DFT results

crystal	space group	system	theory	remark	result	experimental value
CsAlSeS	No. 40	-0.5% [001] uniaxial strain	DFT (LDA)	-	V/N 32.8 Å³/atom	-
MgHf2Au3	No. 123	under 7.5 GPa	DFT-PBEsol	-	V/N 17.3 Å³/atom	-
SrMgCo2Si2	No. 164	-	HSEsol	doubtful	VRH shear modulus G 52.63 GPa; modulus of elasticity (Hill average) 120.9 GPa; elastic stiffness coefficient c11 147.4 GPa; elastic stiffness coefficient c12 29.21 GPa; elastic stiffness coefficient c13 5.49 GPa; elastic stiffness coefficient c33 142.3 GPa	-
MnFe3Ni2Ge2	No. 69	-	DFT-PBEsol	-	DOS within ~0.4 eV of EF 0.699 states/eV per atom; spin polarization near the Fermi level -28.36 %; VRH shear modulus G 71.10 GPa; modulus of elasticity (Hill average) 191.1 GPa; highest phonon frequency at q = 0 for the cell used in the calculation 305.2 cm⁻¹; largest local magnetic moment (spin contribution) 2.623 μ_B	-
hexagonal GaTe	P63/mmc	-	evGW0@r²SCAN	-	computed minimum vertical band gap 1.770 eV	GaTe (P63/mmc): smallest direct gap = 1.45 eV (film, optical transmission)
La2AuCuGe2	No. 156	-	DFT-PBEsol	-	DOS within ~0.2 eV of EF 0.438 states/eV per atom; VRH shear modulus G 42.69 GPa; modulus of elasticity (Hill average) 109.7 GPa; elastic stiffness coefficient c11 170.8 GPa; elastic stiffness coefficient c12 66.26 GPa; elastic stiffness coefficient c13 64.09 GPa	-
Cd5HgTe6	No. 156	-	Stillinger-Weber (force field)	without LO-TO splitting	highest phonon wavenumber at q = 0 (without LO–TO splitting) 203 cm⁻¹	-
Y3InO	No. 221	-	optB86b-vdW	-	formation energy -1.58 eV per atom	-
MgK2ZnF6	Fm-3m	-	DD-PBE0	-	computed minimum vertical band gap 11.76 eV	-
Na2MgCdAs2	P-4m2	-	BEEF-vdW	without LO-TO splitting	highest phonon wavenumber at q = 0 (without LO–TO splitting) 268 cm⁻¹	-
ZrVO4	No. 7	-	DFT-HSE06	-	V/N 10.6 Å³/atom	-
KNa2H3	Immm	-	DFT-PBEsol	without LO-TO splitting	highest phonon wavenumber at q = 0 (without LO–TO splitting) 941 cm⁻¹	-